Computed values

With HSEsol, we obtain for the (100) surface plane of Ga5N2P3 (Imm2) (5.4 Å film) a CBM depth below vacuum of 4.30 eV.
Calculations on Sc2ZnN (Cmcm) with HISS yield an electronic DOS in a window of about ±0.2 eV centered on the Fermi energy of 0.333 states/eV per atom.
With r²SCAN, we obtain for InTiY2N (P4/mmm) a cell length a of 4.920 Å and a cell parameter along the c axis of 4.144 Å.
Calculations on Ru4VZr5 (P4/mmm) with HSE06 (remark: not the ground state; doubtful) yield a theoretical band gap Eg of 0.00 eV.
With PBEsol, we obtain for NaCl-type InAs an electronic DOS in a window of about ±0.4 eV centered on the Fermi energy of 0.555 states/eV per atom.
Experiment gives SrTeO4 (Pbcn) a volume of 15.40 Å³/atom (295 K, diffraction). Calculations on SrTeO4 (P2/c) with PBEsol yield a volume per atom of 14.5 Å3/atom.
Calculations on Fe(Cd) in wurtzite CdTe (1 in 18) with PBEsol yield a M_tot per cell of 4 Bohr magnetons and a maximum spin magnetic moment on a single atom of 3.183 Bohr magnetons.
Calculations on RuFeSc10 (P-1) with r²SCAN yield a volume per atom of 21.9 Å3/atom.
Calculations on S(Cl) in a sheet of ordered In0.5Al0.5Cl3 (1 in 24) with PBEsol yield a CBM depth below vacuum of 6.65 eV.
With PBEsol, we obtain for AlFe5Mn2 (I4/mmm) a net magnetization of 1.20 Bohr magnetons per atom.
Calculations on the (010) surface plane of NbAgCs2S4 (Fddd) (14.1 Å film) with HISS+SOC yield an IP of 5.55 eV.
With PBEsol+DMFT, we obtain for the (010) surface plane of Mo2WTa (Immm) (6.7 Å film) a maximum PM-phase persistent d-shell moment of 0.177 Bohr magnetons, a highest instantaneous on-site magnetic moment of the d electrons of 1.796 Bohr magnetons and a quasiparticle mass enhancement 1/Z of 1.072.